When Xe(111) covered by hexagonal ZnS(0001)A [4H polytype] is calculated with r2SCAN+rVV10, the ideal work of separation (W$_{sep}$) is 0.113 J/m2, the shortest interfacial contact distance is 3.81 angstrom and the interface dipole Δ is 0.175 eV.
We ran revTPSS on Fe2MnGe (Fm-3m) and found that its net magnetization is 0.00 Bohr magnetons per atom. In experiments on Fe2MnGe (hexagonal DO19, P63/mmc), the saturation moment per atom is 1.255 μB (5 K, vibrating sample magnetometry).
When monolayer MoSSe (S side down) on W(100) is calculated with r2SCAN+rVV10 with HSE06 band edges (remark: the sheet didn't stay whole; this method failed a lab check: a barrier's change between two contacts, against spectra), the Schottky barrier Φ$_n$ is 0.756 eV and the Schottky barrier Φ$_p$ is 1.19 eV.
When P6/mmm VB2(10-11) on R3m InGaZnO4(11-20) is calculated with r2SCAN+rVV10, the shortest interfacial contact distance is 1.42 angstrom and the interface dipole Δ is 0.624 eV.
When Y7Rh3 (P63mc) is calculated with r2SCAN meta-GGA, the largest atom-resolved magnetic moment is 0.07 μB, the magnetization is 0.01 T and the spin polarization ratio at the Fermi energy (absolute value) is 8 %.
We ran HSE06 hybrid DFT on alpha-cristobalite GaPO$_4$ and found that its computed band gap is 6.63 eV. As measured, GaPO4 (P3121) has a band gap of 7.1 eV.
When Sr$_4$P$_2$O(110)/PbSe(110), lattice match 2 is calculated with r2SCAN+rVV10 with HSE06 band edges, the valence-band edge of Sr$_4$P$_2$O above that of PbSe is -0.174 eV and the conduction-band edge of Sr$_4$P$_2$O above that of PbSe is 1.42 eV.
When Sb$_2$Te$_3$(0001) covered by Sc$_2$S$_3$(001) is calculated with r2SCAN+rVV10, the ideal work of separation (W$_{sep}$) is 0.388 J/m2, the shortest interfacial contact distance is 3.20 angstrom and the interface dipole Δ is 0.312 eV.
We ran r2SCAN+rVV10 with HSE06 band edges on F-43m CdSe(110) on Imma Zn2SnO4(100) [spinel (110)], fit 2 and found that its valence-band edge of CdSe above that of Zn$_2$SnO$_4$ is 1.16 eV and its conduction-band edge of CdSe above that of Zn$_2$SnO$_4$ is -0.267 eV.
We ran r2SCAN with hybrid band edges on a Hf$_2$Pr$_2$O$_7$/GaN gate stack (remark: a learned potential made the glass; 4f levels left out) and found that its ΔE$_v$ (barrier for holes) is 0.715 eV.
We ran r2SCAN+rVV10 on Ag$_4$SiO$_4$(101) covered by hexagonal C(0001) (remark: this method failed a lab check: work of separation) and found that its ideal work of separation (W$_{sep}$) is 0.484 J/m2.
When the Pd(001)/ZnWO$_4$(010) interface is calculated with r2SCAN+rVV10 (remark: this method failed a lab check: a work of adhesion's change between two substrates), the separation work is 0.990 J/m2, the work of adhesion (capped at twice the metal surface energy) is 0.989 J/m2 and the wetting angle is 122 deg.
When Bi$_2$Se$_3$(0001) covered by SrNb$_4$O$_6$(001) is calculated with r2SCAN+rVV10 (remark: this method failed a lab check: work of separation), the ideal work of separation (W$_{sep}$) is 0.906 J/m2.
When orthorhombic CsPbBr$_3$(010) covered by Ba$_2$ZnO$_3$(001) is calculated with r2SCAN+rVV10, the ideal work of separation (W$_{sep}$) is 1.11 J/m2, the shortest interfacial contact distance is 2.18 angstrom and the interface dipole Δ is -2.63 eV.
When Pd in Pt at 900 K is calculated with r2SCAN meta-GGA, the Gibbs free energy of grain boundary segregation is -0.027 eV, the segregation energy at the most favourable site is -0.053 eV and the lattice volume expansion per solute atom is -0.528 Å3.
We ran r2SCAN meta-GGA on a WSi$_2$ contact to Si(001) and found that its areal energy density of the interface is 1.71 J/m2.
We ran r2SCAN+rVV10 with HSE06 band edges on monolayer MoSe2 on Pb(111) (remark: this method failed a lab check: a barrier's change between two contacts, against spectra) and found that its Schottky barrier Φ$_n$ is 0.452 eV and its Schottky barrier Φ$_p$ is 1.35 eV.
When YF$_3$(111) covered by SnO$_2$(100) is calculated with r2SCAN+rVV10, the ideal work of separation (W$_{sep}$) is 1.34 J/m2, the shortest interfacial contact distance is 2.08 angstrom and the interface dipole Δ is 0.777 eV.
We ran r2SCAN+rVV10 on SnO$_2$(101) covered by Sr$_4$As$_2$O(101), lattice match 2 and found that its ideal work of separation (W$_{sep}$) is 1.65 J/m2, its shortest interfacial contact distance is 2.39 angstrom and its interface dipole Δ is -2.92 eV.
We ran HSE06 hybrid DFT on Ruddlesden-Popper Ba2SnO4 (I4/mmm) and found that its computed band gap is 4.37 eV.
We ran r2SCAN+rVV10 on the Pd(001)/La$_2$O$_3$(0001) interface (remark: this method failed a lab check: a work of adhesion's change between two substrates) and found that its separation work is 1.40 J/m2, its work of adhesion (capped at twice the metal surface energy) is 1.40 J/m2 and its wetting angle is 110 deg.
When CaAl$_4$O$_7$(100) covered by Cu(100) is calculated with r2SCAN+rVV10 (remark: this method failed a lab check: work of separation), the ideal work of separation (W$_{sep}$) is 0.765 J/m2.
When Cs$_2$PbCl$_6$(100)/WO$_3$(001) is calculated with r2SCAN+rVV10 with HSE06 band edges, the valence-band edge of Cs$_2$PbCl$_6$ above that of WO$_3$ is 1.14 eV and the conduction-band edge of Cs$_2$PbCl$_6$ above that of WO$_3$ is 1.90 eV.
When hexagonal MoTe$_2$(0001) covered by CaPtO$_3$(011), lattice match 2 is calculated with r2SCAN+rVV10, the ideal work of separation (W$_{sep}$) is 0.637 J/m2, the shortest interfacial contact distance is 2.61 angstrom and the interface dipole Δ is 0.881 eV.